Calculated properties

Within r2SCAN+rVV10, BiSb3STe5 [Pm] (+2.4% uniaxial strain along [001]) is found to have a computed direct gap Eg,dir of 0.465 eV.

wurtzite Si₀.₅Ge₀.₅ [P6₃mc] (under 1.5 GPa pressure) was studied in r2SCAN meta-GGA, where its computed direct gap Eg,dir equals 0.833 eV.

Within TASK, NbFeP [F-43m] is found to have a computed direct gap Eg,dir of 1.571 eV.

ordered Zn₀.₂Hg₀.₈Te [R3m] was studied in HISS, where its computed direct gap Eg,dir equals 0.548 eV.

Ga₂S₂Te [I4₁md] was studied in HSE03, where its computed direct gap Eg,dir equals 2.963 eV.

Within PBEsol+D3, GaPO₄ [I4̄] (ε = +1.5% along [110], all other strain components zero) (remark: doubtful: it relaxed to a cell whose proportions differ from the given one's by over 8%) is found to have a computed direct gap Eg,dir of 4.990 eV. Experiment gives unstrained GaPO4 (P3121) a band gap of 7.1 eV.

polar orthorhombic ZrO₂ was studied in HSE06 hybrid DFT, where its computed direct gap Eg,dir equals 5.652 eV. In experiments on ZrO2 (monoclinic, P21/c), the smallest direct gap is 5.3 eV (electron energy loss spectroscopy).

ordered Ge₀.₆₂₅Si₀.₃₇₅ [R3m] (ε = +2.4% along [112̄0], all other strain components zero) was studied in DFT-LDA, where its computed direct gap Eg,dir equals 0.375 eV.

Within HSE06 hybrid DFT, Li₂TlCl₃ [Immm] is found to have a computed direct gap Eg,dir of 4.958 eV.

Within DD-r2SCANH+SOC, Ga₂Te₅ [I4/m] (uniaxially strained by +1.2% along [001]) is found to have a computed direct gap Eg,dir of 1.620 eV. In the lab, Ga2Te5 (I4/m) shows a smallest direct gap of 1.36 eV (film, optical absorption corrected for scattering).

Within HSEsol, hexagonal Ga₂S₃ [P6₁] ((112̄0) in-plane biaxial strain of -1%) is found to have a computed direct gap Eg,dir of 2.888 eV. Experimentally, unstrained Ga2S3 (Cc) has a band gap of 3.2 eV.

Within vdW-DF-cx, GaAl3BAs5 [R3m] (-2.25% biaxial strain in the (0001) plane) is found to have a computed direct gap Eg,dir of 0.476 eV.

Within DD-r2SCANH+SOC, ordered Al₀.₅Ga₀.₅PO₄ [Cm] (same cell size and shape as AlGaV₂O₈) is found to have a computed direct gap Eg,dir of 5.342 eV.

Al₂CS [I4̄2d] was studied in DFT (PBEsol), where its computed direct gap Eg,dir equals 1.544 eV.

Within r2SCAN meta-GGA, ordered Ga₀.₅Al₀.₅Sb₀.₇₅As₀.₂₅ [Pmm2] is found to have a computed direct gap Eg,dir of 0.776 eV.

Sn2GeSi [C2] was studied in HSE06 hybrid DFT, where its computed direct gap Eg,dir equals 0.600 eV.

B₂PSb [R3m] was studied in CAM-B3LYP, where its computed direct gap Eg,dir equals 5.042 eV.

Within GW (G0W0 from r2SCAN), ordered Cs₀.₅K₀.₅MgSb₀.₂₅P₀.₇₅ [I4mm] is found to have a computed direct gap Eg,dir of 2.295 eV.

CaC₂N₂Se₂ [C2/c] (uniaxially strained by +2.4% along [010]) was studied in HSE06 hybrid DFT, where its computed direct gap Eg,dir equals 4.158 eV.

Within DD-PBE0, ordered Ga₀.₂₅Al₀.₇₅P [P3m1] is found to have a computed direct gap Eg,dir of 2.687 eV.

Within HISS, Ag2P2O7 [C2/m] is found to have a computed direct gap Eg,dir of 0.834 eV.

Within HSE06 hybrid DFT, VMnAl₂ [F4̄3m] is found to have a computed direct gap Eg,dir of 0.670 eV.

Within DFT-LDA, MgGeF6 [Fm-3m] is found to have a computed direct gap Eg,dir of 5.646 eV.

Within optB86b-vdW, LuHf₂NbO₈ [I4̄] is found to have a computed direct gap Eg,dir of 3.484 eV.

Within HSE06 hybrid DFT, KAl₂NbO₆ [C2/m] is found to have a computed direct gap Eg,dir of 4.873 eV.

Within HLE17, YSc₃O₆ [R3̄] is found to have a computed direct gap Eg,dir of 4.485 eV.

SrPbWO₆ [P312] was studied in r2SCAN meta-GGA, where its computed direct gap Eg,dir equals 1.992 eV.

Ga₂Al₅As₂Sb₅ [R3m] (uniaxially strained by +2.4% along [0001]) was studied in DFT (PBEsol), where its computed direct gap Eg,dir equals 0.214 eV.

Within HSE06 hybrid DFT, ordered CdSiAs₀.₅P₁.₅ [C2] is found to have a computed direct gap Eg,dir of 1.919 eV.

Within PBE0+SOC, OsSi₄As₄ [P1] is found to have a computed direct gap Eg,dir of 2.860 eV.

Heusler VFe₂Al was studied in rSCAN, where its computed direct gap Eg,dir equals 0.423 eV.

Within v2-sregTM, cubic diamond (C) (uniaxially strained by -1.5% along [110]) is found to have a computed direct gap Eg,dir of 5.439 eV. In the lab, unstrained C (diamond, Fd-3m) shows a smallest direct gap of 7.02 eV (single crystal, 295 K, reflectance).